{"compound": "Rb2CuCl4 (rubidium tetrachlorocuprate)", "space_group": "Cmce, #64", "method": "rev-vdW-DF2", "remark": "in its own antiferromagnetic order", "magnetic moment [Bohr magnetons per atom]": 0.00}
{"compound": "Mo", "space_group": "Im-3m", "method": "DFT-LDA", "magnetic moment [Bohr magnetons per atom]": 0.00}
{"compound": "CeIn3", "space_group": "Pm-3m, #221", "method": "HSEsol", "remark": "in its own antiferromagnetic order", "magnetic moment [Bohr magnetons per atom]": 0.00}
{"compound": "CoPS3 (cobalt phosphorus trisulfide)", "space_group": "C2/m, #12", "method": "DFT (PBE)", "remark": "in its own antiferromagnetic order", "magnetic moment [Bohr magnetons per atom]": 0.00}
{"compound": "orthopyroxene manganese metagermanate", "method": "r2SCAN0", "remark": "in its own antiferromagnetic order", "magnetic moment [Bohr magnetons per atom]": 0.00}
{"compound": "EuAuSb", "space_group": "P6_3/mmc, #194", "method": "PBE0", "magnetic moment [Bohr magnetons per atom]": 2.33, "experiment": "saturation moment per atom = 2.28 μB (single crystal, in a saturating field, along c, Isothermal magnetization at 2 K)"}
{"compound": "pyrite-type RhSe2", "space_group": "Pa-3", "method": "rev-vdW-DF2", "magnetic moment [Bohr magnetons per atom]": 0.00}
{"compound": "CsCl-type ZrRu", "method": "vdW-DF2", "magnetic moment [Bohr magnetons per atom]": 0.00}
{"compound": "Er", "space_group": "P63/mmc", "method": "vdW-DF3-opt2", "remark": "4f moments left out", "magnetic moment [Bohr magnetons per atom]": 0.00, "experiment": "saturation moment per atom = 9.1 μB"}
{"compound": "Pb2MnO4", "space_group": "P-42_1c, #114", "method": "B3LYP", "remark": "in its own antiferromagnetic order", "magnetic moment [Bohr magnetons per atom]": 0.00}
{"compound": "Heusler Mn2VGa", "space_group": "Fm-3m", "method": "r2SCAN meta-GGA", "magnetic moment [Bohr magnetons per atom]": 1.11, "experiment": "saturation moment per atom = 0.47 μB (polycrystal, 5 K, magnetometry)"}
{"compound": "MgZn2-type HfMn2", "method": "B3LYP", "remark": "in its own antiferromagnetic order", "magnetic moment [Bohr magnetons per atom]": 0.00}
{"compound": "O3-LiVO2", "method": "r2SCAN+U", "remark": "in its own antiferromagnetic order", "magnetic moment [Bohr magnetons per atom]": 0.00}
{"compound": "Eu3Sb4S9", "space_group": "Pnma, #62", "method": "HSE06+D3", "magnetic moment [Bohr magnetons per atom]": 1.31}
{"compound": "γ′-Fe4N", "space_group": "Pm-3m", "method": "PBE+U", "magnetic moment [Bohr magnetons per atom]": 1.11, "experiment": "saturation moment per atom = 1.8 μB"}
{"compound": "Cu4O3", "space_group": "I4_1/amd, #141", "method": "SCAN", "remark": "in its own antiferromagnetic order", "magnetic moment [Bohr magnetons per atom]": 0.00}
{"compound": "Fe4O5", "space_group": "Cmcm, #63", "method": "r2SCAN+D4", "remark": "in its own antiferromagnetic order", "magnetic moment [Bohr magnetons per atom]": 0.00}
{"compound": "W10O29", "space_group": "P2/m, #10", "method": "r2SCAN0", "magnetic moment [Bohr magnetons per atom]": 0.00}
{"compound": "hexagonal close-packed lutetium", "method": "RPBE", "magnetic moment [Bohr magnetons per atom]": 0.00}
{"compound": "CuAs2O4 (copper(II) metaarsenite)", "space_group": "P4_2/mbc, #135", "method": "HSE06 hybrid DFT", "magnetic moment [Bohr magnetons per atom]": 0.14, "experiment": "net moment = 0.15 μB/atom (at 1.85 K, by SQUID magnetometry, on randomly oriented crystals)"}
{"compound": "tongbaite (chrome carbide)", "method": "MS2", "remark": "in its own antiferromagnetic order", "magnetic moment [Bohr magnetons per atom]": 0.00}
{"compound": "CeRhIn5", "space_group": "P4/mmm", "method": "PBE+D3", "magnetic moment [Bohr magnetons per atom]": 0.13}
{"compound": "full-Heusler Rh2MnGe", "method": "r2SCAN0", "magnetic moment [Bohr magnetons per atom]": 1.27, "experiment": "saturation moment per atom = 1.155 μB (saturation magnetisation)"}
{"compound": "NiAs-type nickel(II) sulfide", "method": "revTPSS", "remark": "in its own antiferromagnetic order", "magnetic moment [Bohr magnetons per atom]": 0.00}